crystal & symmetry & case & observed & theory & result \\
\hline
rocksalt CrN & - & - & - & LDA+U & twist of the spin spiral, by the generalised Bloch theorem 0 ° per nm \\
InSbSn3(01-18) slab & R-3m, No. 166 & - & - & r2SCAN+rVV10 & surface energy 0.7 J/m2 \\
Bi9Co2La9 & I4/mmm, No. 139 & - & - & r²SCAN & bulk modulus 54 GPa \\
Ti2SiAs & Cmcm & - & - & r²SCAN & magnetic moment 0.0 μB/atom \\
BaAl2O4 & P6322 & (11-20) surface & - & r²SCAN & surface energy 1.6 J/m2 \\
Y2WMoN6 & Fm-3m & - & - & r²SCAN & magnetic moment 0.0 μB/atom \\
B2I12Mg3 & P-3, No. 147 & - & - & r²SCAN & formation energy -0.7 eV/atom \\
ScHf3N5 & P-1 & - & - & r2SCAN+rVV10 & density 9.46 g/cm³; energy above competing phases 12 meV/atom; cohesive energy 7.37 eV/atom \\
CrO4Ti & Cc, No. 9 & - & - & r2SCAN+U & calculated least direct gap 0.27 eV \\
Ba2Se5V2 & P-1, No. 2 & - & - & r²SCAN & volume 28 Å³/atom \\
Cu3O5SbSr & Pmmm, No. 47 & - & - & r²SCAN & calculated least direct gap 0.55 eV \\
Cu4Li22O13 & C2/m, No. 12 & - & - & r²SCAN & volume 9 Å³/atom \\
MnP-type FeP & Pnma, No. 62 & - & ordered moment 0.46 μB (MnP-type orthorhombic, helimagnetic, for Fe, neutron diffraction) & r²SCAN & largest atomic moment 1.17 μB; magnetisation 0.00 T; size of the spin polarisation at Fermi level 0.00 %; lead of parallel spins over the best other order -74 meV per magnetic atom \\
N3ScTiV & Imm2, No. 44 & - & - & r²SCAN & largest atomic moment 1.55 μB; magnetisation 0.00 T; lead of parallel spins over the best other order -197 meV per magnetic atom \\
F6Ni6O6Te & R-3, No. 148 & - & - & r²SCAN & formation energy -1.6 eV/atom \\
Li6Ni2CuN3 & R-3 & u: 7.0, double counting: fixed, bands: r2scan, kelvin: 600 & - & r2SCAN+DMFT at 600 K with U = 7 eV and a fixed double counting, paramagnetic & paramagnet's gap by DMFT 0.0 eV; paramagnet's largest lasting local moment along one axis by DMFT 0.39 μB; largest instantaneous local moment along one axis by DMFT 1.07 μB \\
C2Er2Lu & I4_1/amd, No. 141 & - & - & r²SCAN & formation energy -0.4 eV/atom \\
AsKTc & P4/nmm, No. 129 & - & - & r²SCAN & formation energy -0.3 eV/atom \\
MgO2V & Fd-3m, No. 227 & - & - & r²SCAN & shear modulus 116 GPa; Young's modulus 286 GPa \\
Rh2Sb3Y3 & I4/mmm, No. 139 & - & - & r²SCAN & volume 24 Å³/atom \\
NiO4Zn3 & Cm, No. 8 & - & - & r2SCAN+U & magnetic moment 0.0 μB/atom \\
Fe3PTi2 & P6_3/mmc, No. 194 & - & - & r²SCAN & bulk modulus 151 GPa \\
Hf2TlB3 & R-3m & - & - & a learned potential, on a structure that the potential relaxed and DFT didn't & volume by a learned potential, on a structure that it relaxed and DFT didn't 13.03 Å³ per atom; formation energy by a learned potential, on a structure that it relaxed and DFT didn't -0.774 eV per atom; energy above rivals by a learned potential, on a structure that it relaxed and DFT didn't 45 meV per atom \\
Cu2Sn3SiN4 & P-421m & - & - & r2SCAN+rVV10 & formation energy -0.2 eV/atom \\